DFT results

CsGeF<sub>3</sub> in R3c was studied in r2SCAN+SOC, where its average volume per atom equals 21.9 Å³/atom.
Ru<sub>3</sub>Sb<sub>2</sub> in P-3m1 was studied in r²SCAN (remark: without LO-TO splitting), where its maximum zone-center phonon frequency (no LO-TO splitting) equals 246 cm^-1.
Measurements on unstrained BiVO4 (monoclinic scheelite (clinobisvanite), C2/c) find a highest zone-centre phonon of 826 cm⁻¹ (powder, Raman spectroscopy). Within r²SCAN, tetragonal scheelite bismuth vanadate in I4<sub>1</sub>/a (ε_[001] = -1%, uniaxial) (remark: without LO-TO splitting) is found to have a maximum zone-center phonon frequency (no LO-TO splitting) of 825 cm^-1.
Rh<sub>2</sub>Cu<sub>3</sub> in I4/mmm was studied in GGA-PBEsol, where its frequency of the lowest Γ-point optical mode (negative values denote imaginary frequencies) equals 96.78 cm^-1.
ZnScAlSe<sub>3</sub>Te in P1 was studied in GGA-PBEsol (remark: without LO-TO splitting), where its maximum zone-center phonon frequency (no LO-TO splitting) equals 356 cm^-1.
Au<sub>2</sub>InBS<sub>4</sub> in I-4 was studied in PBEsol+D3(BJ), where its DOS within ~0.4 eV of E<sub>F</sub> equals 0.126 states/eV per atom.
Within GGA-PBEsol, MgSn in P-6m2 is found to have a bulk resistivity × MFP, c direction of 8.036 10⁻¹⁶ Ω m².
MoPdSe<sub>4</sub> in P2<sub>1</sub>/c was studied in r²SCAN, where its polycrystalline transverse sound velocity equals 2.717 km s⁻¹ and its Θ<sub>D</sub> (elastic) equals 334.2 K.
Within HSE, InGa<sub>3</sub>As<sub>2</sub>Sb<sub>2</sub> in Amm2 is found to have an average volume per atom of 27.2 Å³/atom.
Within r²SCAN, RaPdF<sub>6</sub> in R-3m is found to have a mass density of 6.062 g/cm^3, a mean distance to the closest neighbouring atom of 2.035 Å, a unit-cell edge length a of 7.599 Å, a unit-cell edge length c of 7.336 Å and an average F-site bond length (first coordination sphere) of 1.916 Å.
Within EAM (force field), ZrTiPd in P4/nmm (biaxial ε<sub>∥</sub> = +1.6%, (001) plane) (remark: doubtful: it relaxed to a cell whose proportions differ from the given one's by over 8%) is found to have an average volume per atom of 19.1 Å³/atom.
Ba<sub>2</sub>Hg<sub>3</sub>Ga in Pmm2 was studied in GGA-PBEsol, where its frequency of the lowest Γ-point optical mode (negative values denote imaginary frequencies) equals 42.46 cm^-1.